Computed values

PET-OMAD-S (machine-learned potential) predicts that InGaS2 (I4/mcm) (remark: without LO-TO splitting) has a highest optical phonon frequency at Γ of 370 cm-1.

MACE-MPA-0 (machine-learned potential) predicts that rhombohedral NbLu2KO6 (R3, rhombohedral) (remark: without LO-TO splitting) has a highest optical phonon frequency at Γ of 657 cm-1.

rVV10 predicts that monoclinic ThCaBr6 (C2/m, monoclinic) (remark: without LO-TO splitting) has a highest optical phonon frequency at Γ of 218 cm-1.

HSE06 gives CsKBr2 (R-3m) (at 3 GPa) (remark: without LO-TO splitting) a highest optical phonon frequency at Γ of 146 cm-1.

r²SCAN gives In2Ga2PAs3 (R3m) (at 2 GPa) (remark: without LO-TO splitting) a highest optical phonon frequency at Γ of 338 cm-1.

r²SCAN predicts that monoclinic VMg3O4 (P2/c, monoclinic) ((100) in-plane biaxial strain of -1.2%) (remark: without LO-TO splitting) has a highest optical phonon frequency at Γ of 608 cm-1.

HSE06 gives MgHfF6 (R-3) (on the lattice of MgTiF6) (remark: without LO-TO splitting) a highest optical phonon frequency at Γ of 666 cm-1.

HSE06 predicts that orthorhombic Al3PdTaTi (Amm2, orthorhombic) (remark: without LO-TO splitting) has a highest optical phonon frequency at Γ of 360 cm-1.

HSEsol predicts that cubic copper(I) tetracyanoborate (CuBC4N4) (P-43m, cubic) (remark: without LO-TO splitting) has a highest optical phonon frequency at Γ of 2379 cm-1.

GGA-PBEsol gives CoNi2Ga (P4/mmm) (-2% uniaxial strain along [001]) (remark: without LO-TO splitting) a highest optical phonon frequency at Γ of 286 cm-1.

r²SCAN+D3(BJ) gives hexagonal BaHOCl (P63mc, hexagonal) (fixed BaHOBr cell) (remark: without LO-TO splitting) a highest optical phonon frequency at Γ of 3756 cm-1.

GGA-PBEsol gives orthorhombic Ga6Ir2CeLa (Amm2, orthorhombic) ((001) in-plane biaxial strain of -1%) (remark: without LO-TO splitting) a highest optical phonon frequency at Γ of 257 cm-1.

PET-OMat-S (machine-learned potential) gives orthorhombic GaInNa2H4 (Amm2, orthorhombic) (+0.8% [001] uniaxial strain) (remark: without LO-TO splitting) a highest optical phonon frequency at Γ of 1589 cm-1.

MACE-MPA-0 (machine-learned potential) predicts that cubic AlAgIrMg (F-43m, cubic) (fixed MgIrRhAl cell) (remark: without LO-TO splitting) has a highest optical phonon frequency at Γ of 340 cm-1.

SevenNet-l3i5 (machine-learned potential) predicts that cubic In2AgSc (Fm-3m, cubic) (remark: without LO-TO splitting) has a highest optical phonon frequency at Γ of 135 cm-1.

As measured, CsI (Pm-3m) at ambient pressure has a highest zone-centre phonon of 63.71 cm⁻¹ (measured phonon dispersion). GGA-PBEsol predicts that CsCl-type CsI (Pm-3m) (at 1 GPa) (remark: without LO-TO splitting) has a highest optical phonon frequency at Γ of 70 cm-1.

SevenNet-0 (machine-learned potential) gives trigonal HgLaNaBr6 (P312, trigonal) (1 GPa) (remark: without LO-TO splitting) a highest optical phonon frequency at Γ of 148 cm-1.

PET-MAD-S 1.6+D3(BJ) (machine-learned potential) gives monoclinic PtSnS2Se2 (C2/m, monoclinic) (+1.6% strain along [001], no Poisson relaxation) (remark: without LO-TO splitting) a highest optical phonon frequency at Γ of 320 cm-1.

SevenNet-l3i5 (machine-learned potential) gives rhombohedral AuLaSeTe (R-3m, rhombohedral) (fixed LaAgSeTe cell) (remark: without LO-TO splitting) a highest optical phonon frequency at Γ of 158 cm-1.

GGA-PBEsol predicts that trigonal Hg2Mg2SeTe3 (P3m1, trigonal) (fixed Cd2Hg2SeTe3 cell) (remark: without LO-TO splitting) has a highest optical phonon frequency at Γ of 263 cm-1.

r²SCAN predicts that hexagonal SnPdLa (P63/mmc, hexagonal) (remark: without LO-TO splitting) has a highest optical phonon frequency at Γ of 170 cm-1.

r²SCAN+D4 predicts that rhombohedral BiMgO3 (R-3, rhombohedral) (remark: without LO-TO splitting) has a highest optical phonon frequency at Γ of 594 cm-1.

PET-MAD-S 1.6 (machine-learned potential) gives orthorhombic Ga5PAs4 (Imm2, orthorhombic) (remark: without LO-TO splitting) a highest optical phonon frequency at Γ of 344 cm-1.

MACE-MPA-0 (machine-learned potential) predicts that rhombohedral CsPS2 (R-3m, rhombohedral) (remark: without LO-TO splitting) has a highest optical phonon frequency at Γ of 294 cm-1.